{"compound": "rock-salt VN", "space_group": "Fm-3m", "measured": "volume 8.79 Å³/atom (diffraction)", "method": "optB88-vdW", "volume per atom [A^3/atom]": 8.7}
{"compound": "chalcopyrite silver aluminum selenide", "measured": "a = 5.968, c = 10.77 Å (chalcopyrite, 298 K)", "method": "DFT-LDA", "a [Å]": 5.827, "c [Å]": 10.976}
{"compound": "MnPSe3 (manganese phosphorus triselenide)", "space_group": "R-3, no. 148", "measured": "a = 6.387, c = 19.996 Å (rhombohedral layered van der Waals, hexagonal setting, diffraction)", "method": "revPBE", "remark": "it relaxed far from the starting structure", "a [Å]": 6.463, "c [Å]": 28.602}
{"compound": "KH3Se2O6 (potassium trihydrogen selenite)", "space_group": "Pbcn, no. 60", "measured": "optical gap 4.9 eV (single crystal, 298 K, approximate value, optical absorption edge)", "method": "optB86b-vdW", "calculated minimum direct band gap [eV]": 4.40}
{"compound": "AlBO4Pb", "space_group": "Pnma, no. 62", "method": "optB88-vdW", "bulk elastic modulus [GPa]": 85}
{"compound": "1T-tin disulfide", "method": "BLYP", "remark": "it relaxed far from the starting structure; the highest polar mode's", "νTO(Γ) [cm^-1]": 317}
{"compound": "Ba3Se7Th", "space_group": "Imm2, no. 44", "system": "r2SCAN+rVV10 optimized structure", "method": "G0W0 and the Wannier-Mott model, for the lowest exciton, which may be dark or indirect", "remark": "with the binding by the Wannier–Mott model", "calculated Eg (optical) [eV]": 2.17}
{"compound": "BiMnO3", "space_group": "C2/c", "measured": "highest zone-centre phonon 637 cm⁻¹ (at 300 K, by Raman spectroscopy, on a single crystal)", "method": "DFT-LDA", "remark": "without LO-TO splitting", "highest Γ-point phonon frequency [cm^-1]": 554}
{"compound": "nickel orthoborate kotoite", "method": "r2SCANh", "calculated electronic band gap [eV]": 4.24}
{"compound": "Au3Ho", "space_group": "Pmmn, no. 59", "measured": "a = 4.966, b = 6.06, c = 5.086 Å (diffraction, on the paper's own axes)", "method": "AM05", "a [Å]": 4.948, "unit cell dimension b [Å]": 6.002, "c [Å]": 5.074}
{"compound": "Bi12GeO20", "space_group": "I23", "system": "on the r2SCAN structure", "measured": "band gap 3.25 eV (optical)", "method": "GLLB-SC", "calculated electronic band gap [eV]": 4.63}
{"compound": "V2C", "space_group": "Pbcn", "measured": "a = 4.567, b = 5.744, c = 5.026 Å (diffraction, on the paper's own axes)", "method": "HSE06 hybrid DFT", "a [Å]": 4.443, "unit cell dimension b [Å]": 5.763, "c [Å]": 4.936}
{"compound": "CdCsDySe3", "space_group": "Cmcm, no. 63", "system": "r2SCAN+rVV10 optimized structure", "measured": "band gap 2.57 eV (single crystal, (010) face)", "method": "mBJ", "remark": "4f levels left out", "calculated minimum direct band gap [eV]": 3.24}
{"compound": "AgTe", "space_group": "Pnma, no. 62", "measured": "a = 20.1, b = 8.882, c = 4.614 Å (diffraction, on the paper's own axes)", "method": "vdW-DF-cx", "a [Å]": 19.994, "unit cell dimension b [Å]": 8.850, "c [Å]": 4.495}
{"compound": "cubic elpasolite Cs2F6KMn", "method": "vdW-DF2", "formation enthalpy [eV/atom]": -3.03}
{"compound": "Th3N4", "space_group": "R-3m", "measured": "a = 3.87, c = 27.39 Å (hexagonal)", "method": "HSEsol", "a [Å]": 3.841, "c [Å]": 27.068}
{"compound": "ErAu", "space_group": "Pm-3m", "method": "SCAN", "formation enthalpy [eV/atom]": -1.12}
{"compound": "orthorhombic potassium cyanide", "space_group": "Pmmn, no. 59", "measured": "KCN (cubic, Fm-3m): bulk modulus 14.3 GPa (single crystal, 298 K, derived from single-crystal elastic constants)", "method": "revPBE", "bulk elastic modulus [GPa]": 12}
{"compound": "L12 Rh3Zr", "method": "vdW-DF3-opt2", "bulk elastic modulus [GPa]": 227}
{"compound": "GdPt", "space_group": "Pnma, no. 62", "measured": "formation enthalpy -218.6 kJ/mol (powder, direct synthesis calorimetry)", "method": "BEEF-vdW, with its ensemble's spread", "formation enthalpy [eV/atom]": -1.22}
{"compound": "schafarzikite (FeO4Sb2)", "measured": "ordered moment 3.8 μB (for Fe, 4.2 K, neutron powder diffraction)", "method": "vdW-DF3-opt2", "local spin moment on Fe [μ_B]": 3.38}
{"compound": "TaFe2", "space_group": "P63/mmc", "measured": "a = 4.8, c = 7.84 Å (MgZn2 type (C14))", "method": "r2SCANh", "a [Å]": 4.911, "c [Å]": 7.957}
{"compound": "zincochromite (zinc chromite)", "system": "lattice parameters and atomic positions from r2SCAN+U", "method": "DFT (PBEsol)", "remark": "on the structure from r²SCAN+U", "electronic part of the relative permittivity (εel)": 6.35}
{"compound": "cesium silver indium chloride double perovskite", "measured": "a = 10.47 Å (cubic double perovskite (elpasolite), 300 K, powder XRD)", "method": "RPBE", "a [Å]": 10.987}